Calculations on SnAl₄Sb₂Te (space group I-42m) with PBEsol0+SOC yield a calculated band gap of 1.98 eV.
Calculations on stannite CdCu₂SiTe₄ (space group I-42m) with r²SCAN yield a calculated band gap of 0.74 eV.
As measured, ZnSiAs2 (I-42d) has a band gap of 1.7 eV. Calculations on ZnSiAs₂ (space group Pna2₁) with HSE06 yield a calculated band gap of 1.69 eV.
Measurements on unstrained TaN (ε, hexagonal, P-62m) find a band gap of 0 eV (a metal, no gap). Calculations on tantalum nitride (TaN) (space group I4₁md) (+2.4% biaxial strain parallel to (001)) with HSEsol yield a calculated band gap of 1.10 eV.
Calculations on GaSeH (space group P1) with rev-vdW-DF2 yield a calculated band gap of 1.62 eV.
With PBEsol, we obtain for lutetium lithium gallium sulfide (LuLi₂GaS₄) (space group I-4) a calculated band gap of 2.98 eV.
Calculations on RaS (space group Fm-3m) with HISS+SOC yield a calculated band gap of 3.45 eV.
Calculations on the K-Rb-Sr-Bi compound K₃RbSr₄Bi₄ (space group I4mm) with HSE06 yield a calculated band gap of 1.16 eV.